How well do first-principles methods describe CaAgF4 (I4/mcm)?

### Lattice constant c
| source | value | notes |
|---|---|---|
| DFT (r2SCAN) | 10.87 Å | calculated |
| expt. | 10.86 Å | powder, Guinier X-ray photographs |

### Lattice constant a
| source | value | notes |
|---|---|---|
| DFT (r2SCAN) | 5.509 Å | calculated |
| expt. | 5.493 Å | KBrF4 type |